Calculated properties

When InHfSbS5 [P3m1] is calculated with r2SCAN+rVV10, the V/N is 24.4 Å^3/atom.
When Nb3SbH [P4_2/mmc] is calculated with DFT-r2SCAN, the V/N is 15.3 Å^3/atom.
We ran DFT-r2SCAN on Au2RuO6 [P-4n2] and found that its V/N is 12.8 Å^3/atom.
When ErYO2(SeO4) [Cc] is calculated with r2SCAN+rVV10, the V/N is 12.7 Å^3/atom.
We ran DFT-r2SCAN on MgTa2Mn [C2/m] and found that its V/N is 17.2 Å^3/atom.
When MgMn5Ti(PO4)6 [P1] is calculated with r2SCAN+U, the V/N is 12.4 Å^3/atom.
We ran DFT-r2SCAN on Ni3Pd5Ag [I4mm] and found that its V/N is 13.8 Å^3/atom.
When TlGeSe3 [P2_1/c] is calculated with DFT-r2SCAN, the V/N is 31.8 Å^3/atom.
When W2RuC [P-6m2] (nonmagnetic calculation) is calculated with DFT-r2SCAN, the V/N is 12.7 Å^3/atom.
We ran r2SCAN+rVV10 on Mg2WSe4 [Cm] and found that its V/N is 21.8 Å^3/atom.
When Sc2Mg3Co3 [P4/mmm] is calculated with DFT-r2SCAN, the V/N is 17.0 Å^3/atom.
When BiScTe3 [R-3m] is calculated with r2SCAN+rVV10, the V/N is 32.8 Å^3/atom.
When CoGaGeO5 [P2/m] is calculated with r2SCAN+U, the V/N is 10.0 Å^3/atom.
When Cu6Sn [P312] is calculated with DFT-r2SCAN, the V/N is 13.6 Å^3/atom.
We ran DFT-r2SCAN on half-Heusler MgCuSn and found that its V/N is 19.6 Å^3/atom. When it is measured, the volume is 20.09 Å³/atom (diffraction).
We ran DFT-r2SCAN on FeCoAl4 [C2/m] and found that its V/N is 12.6 Å^3/atom.